{"formula": "orthorhombic CrW2N3", "sg": "Cmcm, No. 63", "xc": "r²SCAN", "atomic volume [A^3/atom]": 10.2}
{"formula": "AgCdBeAlS4", "sg": "I-4", "xc": "r2SCAN+rVV10", "mass per unit volume [g cm⁻³]": 4.02, "signed distance to the hull of all other phases (positive above) [meV atom⁻¹]": 18, "E_coh [eV/atom]": 3.99}
{"formula": "Li15Au4", "sg": "I-43d", "xc": "r²SCAN", "ΔEf [eV/atom]": -0.34}
{"formula": "Ruddlesden-Popper Ba2ZrO4", "sg": "I4/mmm", "xc": "r²SCAN", "G [GPa]": 59, "modulus of elasticity [GPa]": 152}
{"formula": "rhombohedral MgZrN2", "sg": "R-3m, No. 166", "case": "neutral N vacancy defect (Vac_N)", "xc": "r²SCAN", "change in net magnetic moment per vacancy [μ_B]": 0.00}
{"formula": "cubic ordered Mg0.25Zn0.75S", "sg": "P-43m, No. 215", "xc": "HSE06", "calculated lowest direct bandgap [eV]": 3.58, "experiment": "Mg0.25Zn0.75S (alloy, P63mc): band gap = 3.95 eV (film, 300 K, optical transmission)"}
{"formula": "LiNbO3-type PbZnO3(11-23) slab", "sg": "R3c, No. 161", "xc": "r²SCAN", "remark": "may be polar", "surface energy per unit area [J/m2]": 1.22}
{"formula": "tetragonal CsBa2Ta2O6(BO3)", "sg": "P-42_1m, No. 113", "xc": "r²SCAN", "compression modulus [GPa]": 85}
{"formula": "RbLuO2", "sg": "R-3m", "xc": "PBEsol ΔSCF, scaled to measurement", "est. first 4f-to-5d transition energy of Ce(III) in absorption [eV]": 2.19}
{"formula": "BaBeO2", "sg": "Cmce", "case": "(010) surface, atoms: as cut", "xc": "r2SCAN+rVV10", "semi-local DFT ionization potential (IP) [eV]": 4.59, "electron affinity χ from a semilocal functional [eV]": 0.01}
{"formula": "orthorhombic CeZnMoO6", "sg": "P2_12_12, No. 18", "xc": "HSE06", "calculated lowest direct bandgap [eV]": 3.91, "calculated fundamental gap including spin–orbit effects [eV]": 3.73, "mass per unit volume [g cm⁻³]": 5.68, "signed distance to the hull of all other phases (positive above) [meV atom⁻¹]": 146}
{"formula": "ZnBr2", "sg": "R-3m", "xc": "HSE06", "calculated lowest direct bandgap [eV]": 4.62}